compound  symmetry  system  expt.  method  remark  result
Ga2NP  R3m  (11-20) surface, film thickness 3.6 Å  -  optB88-vdW  -  valence band maximum below the vacuum level 5.88 eV
TaP  P-6m2  (11-20) surface, 8.2 Å film  -  PBEsol  -  mean NN distance 2.476 Å; film thickness measured between the outermost atomic centers 6.682 Å; shortest nearest-neighbor distance 2.448 Å
ordered Ag2Se0.5Te0.5  Pc  (010) surface, film thickness 4.3 Å  -  SCAN  -  CBM depth below vacuum 3.70 eV
ordered Sn0.5Si0.5C  P63mc  -  -  r2SCAN  doubtful: it includes the strain energy of another functional's geometry  formation enthalpy 0.35 eV/atom
half-Heusler ScAuSn  F-43m  Bi incorporated on the Sn sublattice, site fraction 1/8  -  r2SCAN  -  calculated max. energy gap near E_F 0.226 eV; calculated electronic gap between occupied and empty levels 0.000 eV
theta-Al2O3  -  -  -  PBE  -  shortest nearest-neighbor distance 1.768 Å
B1 ScN  -  (110) surface, film thickness 7.9 Å  -  PET-MAD-S 1.6 (machine-learned potential)  -  E_surf 3.14 J/m2
NaLiS3  Cmc21  -  -  PBEsol  -  mean atomic volume 19.6 Å3/atom
ordered AlSb0.75As0.25  P-43m  -  -  PBE  -  mean atomic volume 28.4 Å3/atom
ZrSiC2  P63mc  (11-20) surface, film thickness 5.0 Å  -  optB88-vdW  doubtful: it includes the strain energy of another functional's geometry  E_surf 1.77 J/m2
HgCd2S2Se  P3m1  (11-20) surface, film thickness 4.2 Å  -  PBE+D3(BJ)  -  calculated band gap 1.71 eV
Bi2SSeTe  R3m  isolated sheet, N = 2 layers  -  PBE+D3(BJ)  doubtful  valence band maximum below the vacuum level 5.79 eV
hexagonal close-packed Al  -  -  Al (Fm-3m): volume 16.41 Å³/atom (diffraction)  EAM (force field)  -  mean atomic volume 17.1 Å3/atom
Fe3Co2Ni  P-3m1  -  -  PBE  -  electronic DOS in a window of about ±0.2 eV centered on the Fermi energy 1.238 states/eV per atom; spin polarization near E_F -75.83 %; G_VRH 38.30 GPa; E_VRH 107.4 GPa; elastic stiffness constant C11 307.7 GPa; elastic stiffness constant C12 145.3 GPa
MoIrCuAl6  I4mm  (100) surface, 8.0 Å film  -  r2SCAN  -  electronic DOS in a window of about ±0.2 eV centered on the Fermi energy 0.501 states/eV per atom
PdNiGeSi  Pmn21  (100) surface, film thickness 5.2 Å  -  PBE  -  mean NN distance 2.333 Å; film thickness measured between the outermost atomic centers 3.518 Å; shortest nearest-neighbor distance 2.264 Å
Cu2S  P43212  (001) surface, film thickness 10.4 Å  -  PBEsol  -  valence band maximum below the vacuum level 4.62 eV
Ga2NAs  P3m1  (11-20) surface, film thickness 3.6 Å  -  PBE  -  mean NN distance 2.003 Å; film thickness measured between the outermost atomic centers 2.903 Å; shortest nearest-neighbor distance 1.861 Å
ordered Ga0.25Al0.75P0.25As0.75  R3m  neutral As-site vacancy (site 2 of 3), 32-site supercell, all Δμ = 0 relative to the elemental phases  -  MACE-MPA-0 (machine-learned potential)  -  E_f 3.43 eV
ordered Sc0.5Al0.5N  -  slab cut parallel to the (110) plane, roughly 8 Å in thickness, a {100} face of the cubic parent, outermost scandium substituted with lutetium  -  LDA  -  valence band maximum below the vacuum level 2.71 eV
ordered In0.8Ga0.2As  Imm2  -  -  MACE-MPA-0+D3(BJ) (machine-learned potential)  -  aggregate shear-wave velocity V_S 2.009 km/s; Θ_D (elastic) 222.2 K
YSc2N3  P-3m1  (10-10) surface, film thickness 5.6 Å  -  PBEsol  -  mean NN distance 2.018 Å; film thickness measured between the outermost atomic centers 4.146 Å; shortest nearest-neighbor distance 1.973 Å
CdSb  Pbca  -  volume 28.46 Å³/atom (diffraction)  vdW-DF-cx  -  mean atomic volume 29.1 Å3/atom
ordered Mg0.25Cd0.5Zn0.25S  Amm2  -  -  MACE-MPA-0 (machine-learned potential)  -  mean atomic volume 25.2 Å3/atom